When GaP0.25As0.75 (alloy, F-43m) is measured, the band gap is 1.72 eV (film, photoluminescence). mBJ predicts that ordered GaP0.25As0.75 [I-42m] has a calculated band gap of 1.9 eV.

DFT (r2SCAN) predicts that PdPtSi2 [Pmn2_1] has a cell length a of 3.563 angstrom, a cell parameter along the b axis of 5.580 angstrom, a unit-cell parameter c of 6.014 angstrom, a ρ_calc of 9.934 g/cc, an average nearest-neighbor distance of 2.424 angstrom and a shortest center-to-vertex distance in the Pd coordination polyhedron of 2.413 angstrom.

SevenNet-l3i5 (machine-learned potential) predicts that Pt2CoNiSi8 [R3m] (remark: without LO-TO splitting) has a maximum zone-center phonon frequency (no LO-TO splitting) of 410 cm-1.

HSE06@PBE predicts that ordered Mg0.375Cd0.625Te [Amm2] (Amm2 order with 54% unlike pairs) has a calculated smallest direct gap of 1.857 eV.

DFT-PBEsol predicts that CO4Si [F-43m] (remark: doubtful: it includes the strain energy of another functional's geometry) has an enthalpy of formation of -1.7 eV/atom.

DFT (r2SCAN) gives Ag2Cu3InSn2 [Pm] a cell length a of 5.356 angstrom, a cell parameter along the b axis of 4.192 angstrom, a unit-cell parameter c of 6.465 angstrom, a ρ_calc of 8.750 g/cc, an average nearest-neighbor distance of 2.649 angstrom and a lattice angle β of the conventional cell of 97.37 °.

PET-OMat-S (machine-learned potential) gives As2CaO6 [P-31m] an average volume per atom of 12 Å^3/atom.

MS2 predicts that AgPd2AuSb2 [P3m1] has a D(E) averaged from about 0.2 eV below to about 0.2 eV above EF of 0.425 states/eV per atom.

PET-MAD-S 1.6 (machine-learned potential) predicts that HgZnSeTe [P3m1] (on the lattice of CdZnSeTe) has a lowest zone-center optical phonon frequency (negative if imaginary) of 32.70 cm-1.

rev-vdW-DF2 gives PbSnSSe [Amm2] (-2% uniaxial strain along [100]) a calculated smallest direct gap of 0.633 eV.

DFT (LDA) gives anti-NiAs-type niobium(III) nitride (+2.4% biaxial strain in the (0001) plane) a D(E) averaged from about 0.2 eV below to about 0.2 eV above EF of 0.252 states/eV per atom and an average band velocity magnitude at EF of 4.787 10⁵ m/s.

MACE-MPA-0 (machine-learned potential) gives CuAu-ordered In0.5Ga0.5Sb (-1.2% uniaxial strain along [100]) (remark: without LO-TO splitting) a maximum zone-center phonon frequency (no LO-TO splitting) of 194 cm-1.

PET-OMat-S (machine-learned potential) predicts that Li2PbTl [Fm-3m] (on the lattice of Li2CdPb) has an arithmetic mean of the Voigt and Reuss shear moduli of 19.91 GPa, an isotropic Young's modulus in the Voigt–Reuss–Hill (VRH) scheme of 51.10 GPa, an elastic modulus C11 of 64.87 GPa, an elastic modulus C12 of 26.55 GPa, an elastic modulus C44 of 20.42 GPa and a Hill-averaged Poisson ratio of 0.283.

DFT-PBEsol gives HfZrO4 [P21/m] (-0.5% uniaxial strain along [100]) a longest Hf–X distance (X = first-shell neighbor) of 2.065 angstrom and a ⟨ε⊥⟩ of 0.056 %.

optB86b-vdW gives BCFe [P6_3mc] (on the lattice of OsBC) a D(E) averaged from about 0.2 eV below to about 0.2 eV above EF of 0.350 states/eV per atom, a spin polarisation of the electronic states near the Fermi level of -36.92 % and a maximum site-projected spin moment of 2.702 Bohr magnetons.

DFT-PBEsol gives ordered Ca0.75Sr0.25 [P6_3/mmc] a ρ_calc of 1.984 g/cc, an average nearest-neighbor distance of 3.889 angstrom, a cell length a of 7.853 angstrom, a unit-cell parameter c of 6.517 angstrom and a mean bond length between the Ca site and its 12 nearest neighbours of 3.945 angstrom.